With r²SCAN+U, we obtain for Al2VO4 (space group No. 91) a bulk elastic modulus of 218 GPa. Calculations on TaMn2B4 (space group No. 71) with r²SCAN yield a bulk elastic modulus of 263 GPa. With r²SCAN+rVV10, we obtain for NiPt2CuGe4 (space group No. 10) a bulk elastic modulus of 157 GPa. Calculations on VPd5Te2 (space group No. 139) with GGA-PBEsol yield a bulk elastic modulus of 75 GPa. With r²SCAN, we obtain for FeCo3Rh4Si4 (space group No. 6) a bulk elastic modulus of 214 GPa. With r²SCAN+rVV10, we obtain for CaPbMgSnTe4 (space group No. 47) a bulk elastic modulus of 46 GPa. With r²SCAN+rVV10, we obtain for rock-salt BaSe (space group Fm-3m) a bulk elastic modulus of 41 GPa. As measured, BaSe (Fm-3m) has a bulk modulus of 43 GPa (high-pressure x-ray diffraction). With r²SCAN, we obtain for Zr2MoMn2Fe (space group No. 63) a bulk elastic modulus of 125 GPa. With r²SCAN, we obtain for Pd6Tl2H (space group No. 123) a bulk elastic modulus of 148 GPa. Calculations on Tutton's salt Rb2Ni(SO4)2·6H2O with r²SCAN yield a bulk elastic modulus of 29 GPa. With r²SCAN+U, we obtain for KMn2F7 (space group No. 64) a bulk elastic modulus of 45 GPa. With r²SCAN, we obtain for Ti3Ta3N5 (space group No. 12) a bulk elastic modulus of 301 GPa. Calculations on Si3N4 (space group I-42m) with r²SCAN yield a bulk elastic modulus of 212 GPa. Measurements on Si3N4 (P63/m) find a bulk modulus of 270 GPa (equation of state). Calculations on LiCaFeN2 (space group No. 156) with r²SCAN yield a bulk elastic modulus of 120 GPa. Calculations on CrBO3 (space group R-3c) with r²SCAN+U yield a bulk elastic modulus of 214 GPa. With r²SCAN, we obtain for MgB2C6 (space group P21/c) a bulk elastic modulus of 140 GPa. Calculations on CrAl3 (space group I4/mmm) with r²SCAN yield a bulk elastic modulus of 101 GPa. Calculations on cubic perovskite CaNiH3 with r²SCAN yield a bulk elastic modulus of 101 GPa. Calculations on PrCoGa2 (space group Cmmm) with r²SCAN yield a bulk elastic modulus of 89 GPa. Calculations on ScMoO2 (space group No. 15) with r²SCAN+U yield a bulk elastic modulus of 141 GPa. Calculations on La4Mn3AlSi4B12 (space group No. 21) with r²SCAN yield a bulk elastic modulus of 123 GPa. With r²SCAN, we obtain for RuTaO5 (space group Pbam) a bulk elastic modulus of 207 GPa. With r²SCAN+rVV10, we obtain for LiBiSe2 (space group No. 156) a bulk elastic modulus of 39 GPa. Calculations on SrPb3YbSnTe6 (space group P3m1) with r²SCAN+rVV10 yield a bulk elastic modulus of 44 GPa. With r²SCAN, we obtain for Sr2LaTaO6 (space group P1) a bulk elastic modulus of 132 GPa. With r²SCAN, we obtain for ZnMn3S4 (space group Pmn21) a bulk elastic modulus of 65 GPa. Calculations on Nb4C3N (space group R-3m) with LDA yield a bulk elastic modulus of 336 GPa. Calculations on Ge2TcO6 (space group No. 60) with r²SCAN yield a bulk elastic modulus of 249 GPa. Calculations on MgW2MoN6 (space group No. 160) with GGA-PBEsol yield a bulk elastic modulus of 318 GPa. With r²SCAN, we obtain for Ge3N4 (trigermanium tetranitride) (space group No. 65) a bulk elastic modulus of 229 GPa. In experiments on Ge3N4 (Fd-3m), the bulk modulus is 295 GPa (powder, high-pressure equation of state). Calculations on W4Si (space group I4/m) with r²SCAN yield a bulk elastic modulus of 292 GPa. Calculations on Ba2GaSbO6 (space group No. 225) with r²SCAN yield a bulk elastic modulus of 159 GPa.